First-principles data

Crystal & Space group & Case & experiment & Method & Remark & Result \\
\hline
ScBi$_2$AlO$_6$ & No. 187 & - & - & DFT-LDA & - & isotropic shear modulus μ (Hill approximation) 51.93 GPa; VRH-averaged elastic modulus E 140.8 GPa; C$_{11}$ 204.1 GPa; C$_{12}$ 139.0 GPa; C$_{13}$ 134.1 GPa \\
SrZrNi$_4$P$_4$ & No. 12 & - & - & SevenNet-l3i5 (machine-learned potential) & - & isotropic shear modulus μ (Hill approximation) 47.90 GPa; VRH-averaged elastic modulus E 127.6 GPa \\
ordered Sn$_{0.25}$Ge$_{0.5}$Si$_{0.25}$O$_2$ & No. 6 & - & - & MACE-MPA-0 (machine-learned potential) & - & isotropic shear modulus μ (Hill approximation) 127.4 GPa; VRH-averaged elastic modulus E 318.4 GPa; Poisson's ratio (Hill) 0.250; longitudinal wave velocity of the polycrystalline aggregate 8.097 km s⁻¹; transverse sound velocity v$_t$ of the polycrystalline aggregate 4.675 km s⁻¹; elastic Debye temperature θ$_D$ 717.8 K \\
CsBaClBr2 & P4/mmm & on the lattice of CsPbClBr2 & - & MACE-MPA-0+D3(BJ) (machine-learned potential) & - & isotropic shear modulus μ (Hill approximation) 8.81 GPa; VRH-averaged elastic modulus E 24.38 GPa; C$_{11}$ 82.93 GPa; C$_{12}$ 9.78 GPa; C$_{13}$ 9.57 GPa; C$_{33}$ 88.71 GPa \\
Sc2GaN3 & P-3m1 & - & - & MACE-MPA-0 (machine-learned potential) & - & isotropic shear modulus μ (Hill approximation) 114.7 GPa; VRH-averaged elastic modulus E 289.6 GPa; C$_{11}$ 394.0 GPa; C$_{12}$ 130.1 GPa; C$_{13}$ 93.87 GPa; C$_{33}$ 406.4 GPa \\
V$_2$WTi & No. 225 & - & - & PET-OMat-S (machine-learned potential) & - & isotropic shear modulus μ (Hill approximation) 32.88 GPa; VRH-averaged elastic modulus E 92.76 GPa; C$_{11}$ 232.4 GPa; C$_{12}$ 142.8 GPa; C$_{44}$ 26.67 GPa; Poisson's ratio (Hill) 0.410 \\
hexagonal Na$_3$Bi & No. 194 & - & - & PET-OMat-S (machine-learned potential) & - & isotropic shear modulus μ (Hill approximation) 9.61 GPa; VRH-averaged elastic modulus E 24.15 GPa; C$_{11}$ 34.03 GPa; C$_{12}$ 12.35 GPa; C$_{13}$ 4.68 GPa; C$_{33}$ 37.80 GPa \\
HfTaO4 & P21/c & - & - & MACE-MPA-0 (machine-learned potential) & - & isotropic shear modulus μ (Hill approximation) 62.74 GPa; VRH-averaged elastic modulus E 171.6 GPa; Poisson's ratio (Hill) 0.368; longitudinal wave velocity of the polycrystalline aggregate 5.620 km s⁻¹; transverse sound velocity v$_t$ of the polycrystalline aggregate 2.570 km s⁻¹; elastic Debye temperature θ$_D$ 373.2 K \\
Hg6SeS2Te3 & P31m & - & - & DFT (PBEsol) & doubtful & isotropic shear modulus μ (Hill approximation) 11.89 GPa; VRH-averaged elastic modulus E 32.90 GPa; C$_{11}$ 61.99 GPa; C$_{12}$ 42.35 GPa; C$_{13}$ 33.38 GPa; C$_{33}$ 81.06 GPa \\
MgZnO2 & P3m1 & - & - & DFT (PBE) & - & isotropic shear modulus μ (Hill approximation) 44.42 GPa; VRH-averaged elastic modulus E 118.9 GPa; E − E(I$\bar{4}$2d) -12.90 meV per atom \\
HfTa$_3$C$_4$ & No. 221 & - & - & MACE-MPA-0 (machine-learned potential) & - & isotropic shear modulus μ (Hill approximation) 229.3 GPa; VRH-averaged elastic modulus E 565.8 GPa; C$_{11}$ 719.4 GPa; C$_{12}$ 171.6 GPa; C$_{44}$ 203.6 GPa; Poisson's ratio (Hill) 0.234 \\
ordered HgS$_{0.5}$Se$_{0.5}$ & No. 115 & - & - & DFT (PBEsol) & doubtful: the k-mesh, or the interpolation on it, may be too coarse & isotropic shear modulus μ (Hill approximation) 15.25 GPa; VRH-averaged elastic modulus E 42.64 GPa; C$_{33}$ 77.62 GPa; C$_{44}$ 24.26 GPa; transverse sound velocity v$_t$ of the polycrystalline aggregate 1.381 km s⁻¹; elastic Debye temperature θ$_D$ 155.9 K \\
SnSi$_5$C$_3$Ge$_3$ & No. 156 & - & - & SevenNet-0 (machine-learned potential) & doubtful: it relaxed to a cell whose proportions differ from the given one's by over 8% & isotropic shear modulus μ (Hill approximation) 37.41 GPa; VRH-averaged elastic modulus E 100.2 GPa; C$_{11}$ 145.2 GPa; C$_{12}$ 75.12 GPa; C$_{13}$ 76.28 GPa; C$_{33}$ 198.7 GPa \\
SrTiNi$_2$P$_2$ & No. 160 & - & - & PET-OMat-S (machine-learned potential) & - & isotropic shear modulus μ (Hill approximation) 42.70 GPa; VRH-averaged elastic modulus E 111.3 GPa; C$_{11}$ 174.3 GPa; C$_{12}$ 54.87 GPa; C$_{13}$ 66.29 GPa; C$_{33}$ 130.6 GPa \\
ZnSe & I-4m2 & on the lattice of MnSe & unstrained ZnSe (F-43m): shear modulus 29.1 GPa, Young's modulus 70.3 GPa (polycrystal, CVD) & DFT (PBE) & - & isotropic shear modulus μ (Hill approximation) 26.78 GPa; VRH-averaged elastic modulus E 67.71 GPa; C$_{11}$ 88.56 GPa; C$_{12}$ 18.92 GPa; C$_{13}$ 36.80 GPa; C$_{33}$ 68.04 GPa \\
BaLi$_2$S$_2$ & No. 164 & - & - & DFT-LDA & - & isotropic shear modulus μ (Hill approximation) 28.55 GPa; VRH-averaged elastic modulus E 70.52 GPa; C$_{11}$ 73.45 GPa; C$_{12}$ 21.58 GPa; C$_{13}$ 30.20 GPa \\
S$_{4}$TiTl$_{2}$Zn & C2/m, monoclinic & - & - & PET-MAD-S 1.6 (machine-learned potential) & - & isotropic shear modulus μ (Hill approximation) 17.23 GPa; VRH-averaged elastic modulus E 44.46 GPa; Poisson's ratio (Hill) 0.290; longitudinal wave velocity of the polycrystalline aggregate 3.086 km s⁻¹; transverse sound velocity v$_t$ of the polycrystalline aggregate 1.678 km s⁻¹; elastic Debye temperature θ$_D$ 198.7 K \\
ZrSn$_3$Se$_8$ & No. 166 & - & - & PET-OMat-S (machine-learned potential) & - & isotropic shear modulus μ (Hill approximation) 19.62 GPa; VRH-averaged elastic modulus E 48.85 GPa; C$_{11}$ 59.93 GPa; C$_{12}$ 18.38 GPa; C$_{13}$ 16.81 GPa; C$_{33}$ 63.56 GPa \\
AuGaAlSb$_3$ & No. 44 & - & - & SevenNet-0 (machine-learned potential) & - & isotropic shear modulus μ (Hill approximation) 8.38 GPa; VRH-averaged elastic modulus E 23.76 GPa; Poisson's ratio (Hill) 0.417; longitudinal wave velocity of the polycrystalline aggregate 3.145 km s⁻¹; transverse sound velocity v$_t$ of the polycrystalline aggregate 1.183 km s⁻¹; elastic Debye temperature θ$_D$ 128.0 K \\
Fe$_9$Pt$_2$Co & No. 123 & - & - & EAM (force field) & - & isotropic shear modulus μ (Hill approximation) 87.70 GPa; VRH-averaged elastic modulus E 232.2 GPa; C$_{11}$ 375.1 GPa; C$_{12}$ 108.1 GPa; C$_{13}$ 185.7 GPa; C$_{33}$ 269.7 GPa \\
akimotoite (MgSiO$_3$) & - & - & shear modulus 132 GPa (ilmenite, 298 K, Voigt-Reuss-Hill average), C11 472 GPa (ilmenite structure, 298 K), C12 168 GPa (ilmenite, single crystal), C13 78 GPa (single crystal, Brillouin spectroscopy at room conditions); MgSiO3 (phase not stated): Young's modulus 90 GPa (ceramic) & DFT (PBEsol) & - & isotropic shear modulus μ (Hill approximation) 124.1 GPa; VRH-averaged elastic modulus E 308.3 GPa; C$_{11}$ 434.3 GPa; C$_{12}$ 145.9 GPa; C$_{13}$ 77.58 GPa \\
TiPt7Si5Ge3 & Pm & - & - & PET-OMat-S (machine-learned potential) & - & isotropic shear modulus μ (Hill approximation) 44.26 GPa; VRH-averaged elastic modulus E 120.7 GPa; Poisson's ratio (Hill) 0.363; longitudinal wave velocity of the polycrystalline aggregate 4.235 km s⁻¹; transverse sound velocity v$_t$ of the polycrystalline aggregate 1.962 km s⁻¹; elastic Debye temperature θ$_D$ 261.1 K \\
WZ AlAs & - & - & AlAs (F-43m): shear modulus 44 GPa, Young's modulus 116 GPa & MACE-MPA-0 (machine-learned potential) & - & isotropic shear modulus μ (Hill approximation) 34.47 GPa; VRH-averaged elastic modulus E 91.18 GPa; C$_{11}$ 132.6 GPa; C$_{12}$ 66.16 GPa; C$_{13}$ 53.10 GPa; C$_{33}$ 161.3 GPa \\
Ga$_5$AlN$_6$ & No. 156 & - & - & PET-OMAD-S (machine-learned potential) & - & isotropic shear modulus μ (Hill approximation) 103.8 GPa; VRH-averaged elastic modulus E 262.5 GPa; C$_{11}$ 340.0 GPa; C$_{12}$ 131.8 GPa; C$_{13}$ 90.83 GPa; C$_{33}$ 365.9 GPa \\
AgCuGa2O4 & P-6m2 & - & - & MACE-MPA-0 (machine-learned potential) & - & isotropic shear modulus μ (Hill approximation) 52.51 GPa; VRH-averaged elastic modulus E 139.3 GPa; C$_{11}$ 203.9 GPa; C$_{12}$ 75.06 GPa; C$_{13}$ 74.81 GPa; C$_{33}$ 394.7 GPa \\
CoSb$_2$ & No. 205 & - & - & MACE-MPA-0 (machine-learned potential) & - & isotropic shear modulus μ (Hill approximation) 37.70 GPa; VRH-averaged elastic modulus E 100.3 GPa; E − E(Pnnm) 103.8 meV per atom; Poisson's ratio (Hill) 0.331; longitudinal wave velocity of the polycrystalline aggregate 4.242 km s⁻¹; transverse sound velocity v$_t$ of the polycrystalline aggregate 2.134 km s⁻¹ \\
FeSiAs & No. 216 & - & - & MACE-MPA-0 (machine-learned potential) & - & isotropic shear modulus μ (Hill approximation) 8.66 GPa; VRH-averaged elastic modulus E 25.31 GPa; C$_{11}$ 129.7 GPa; C$_{12}$ 100.1 GPa; C$_{44}$ 5.95 GPa; Poisson's ratio (Hill) 0.462 \\
BC8 Si & - & - & Si (Fd-3m): shear modulus 65 GPa (single crystal, approximate), Vickers hardness 12 GPa; Si (cubic, Fd-3m): longitudinal speed of sound 9 km/s; Si (diamond, Fd-3m): Young's modulus 160 GPa; Si (phase not stated): Poisson's ratio 0.22 (single crystal, listed for {111} silicon) & MACE-MPA-0 (machine-learned potential) & - & isotropic shear modulus μ (Hill approximation) 50.00 GPa; VRH-averaged elastic modulus E 120.1 GPa; energy relative to the diamond cubic phase 139.6 meV per atom; Poisson's ratio (Hill) 0.201; H$_V$ (empirical estimate) 7.550 GPa; longitudinal wave velocity of the polycrystalline aggregate 7.261 km s⁻¹ \\
BiVO$_3$ & No. 160 & - & - & MACE-MPA-0 (machine-learned potential) & - & isotropic shear modulus μ (Hill approximation) 36.15 GPa; VRH-averaged elastic modulus E 94.44 GPa; C$_{11}$ 159.5 GPa; C$_{12}$ 67.88 GPa; C$_{13}$ 39.79 GPa; C$_{33}$ 127.9 GPa \\
Nb3CN2 & Immm & - & - & PET-OMat-S (machine-learned potential) & - & isotropic shear modulus μ (Hill approximation) 144.0 GPa; VRH-averaged elastic modulus E 368.2 GPa; Poisson's ratio (Hill) 0.279; longitudinal wave velocity of the polycrystalline aggregate 7.742 km s⁻¹; transverse sound velocity v$_t$ of the polycrystalline aggregate 4.288 km s⁻¹; elastic Debye temperature θ$_D$ 634.4 K \\
CaMgS$_2$ & No. 166 & in the SrMgS$_2$ lattice & - & DFT (PBEsol) & - & isotropic shear modulus μ (Hill approximation) 32.35 GPa; VRH-averaged elastic modulus E 78.62 GPa; C$_{11}$ 90.90 GPa; C$_{12}$ 26.48 GPa; C$_{13}$ 20.24 GPa \\
PbSnZr2O6 & P4/mmm & - & - & SevenNet-l3i5 (machine-learned potential) & - & isotropic shear modulus μ (Hill approximation) 68.23 GPa; VRH-averaged elastic modulus E 178.2 GPa; C$_{11}$ 292.5 GPa; C$_{12}$ 83.26 GPa; C$_{13}$ 82.61 GPa; C$_{33}$ 293.1 GPa \\